Computed values

When cubic HfO2 [Fm-3m] (at 6 GPa) is calculated with PBE, the volume per atom is 10.8 A^3/atom. Measurements on HfO2 (Fm-3m) at ambient pressure find a volume of 11.15 Å³/atom (diffraction).
When Ge2Sb2Te5 [Cm] (-1% biaxial strain in the (001) plane) is calculated with SevenNet-l3i5 (machine-learned potential), the volume per atom is 31.8 A^3/atom.
When orthorhombic Fe₂PtNi [Pmmm] is calculated with r2SCAN, the volume per atom is 12.6 A^3/atom.
When rhombohedral Bi2Se3 [R-3m] is calculated with PBE+D3(BJ), the volume per atom is 28.2 A^3/atom. Experimentally, it has a volume of 28.38 Å³/atom (diffraction).
When In6PAs5 [Cm] (-3% biaxial strain in the (100) plane) is calculated with MACE-MPA-0 (machine-learned potential), the volume per atom is 28.5 A^3/atom.
When CdCoO2 [P4/mmm] is calculated with CHGNet 0.3.0 (machine-learned potential) (remark: not the ground state), the volume per atom is 11.8 A^3/atom.
When monoclinic AgAsO₂ [C2/m] is calculated with PBEsol, the volume per atom is 15.0 A^3/atom.
When AgIn2Sn2 [Fmm2] is calculated with PBEsol, the volume per atom is 24.0 A^3/atom.
When hexagonal YNbN₂S [P-6m2] is calculated with PBEsol, the volume per atom is 14.5 A^3/atom.
When hexagonal Ca₃SeTe₂ [P-6m2] is calculated with r2SCAN, the volume per atom is 30.7 A^3/atom.
We ran MACE-MPA-0 (machine-learned potential) on trigonal Mg₄As₂O₉ [P-3] (P-3 ordering, 67% unlike pairs) and found that its volume per atom is 10.2 A^3/atom.
When monoclinic Ga₃AlB₂N₆ [Cm] (under an applied pressure of 2.5 GPa) is calculated with MACE-MPA-0 (machine-learned potential), the volume per atom is 9.4 A^3/atom.
When monoclinic W₄Hf₃Si₅ [Cm] (ε_biax = -1.5% in the (001) plane) is calculated with PET-OMAD-S (machine-learned potential), the volume per atom is 16.0 A^3/atom.
We ran revPBE+D3(BJ) on hexagonal Cu₃PSb [P-6m2] and found that its volume per atom is 17.9 A^3/atom.
When rock-salt TiN [Fm-3m] is calculated with PBE, the volume per atom is 9.6 A^3/atom. Measurements on TiN (Fm-3m) find a volume of 9.49 Å³/atom (diffraction).
When Zn2SSe [P3m1] (+2% biaxial strain in the (0001) plane) is calculated with PBEsol, the volume per atom is 21.3 A^3/atom.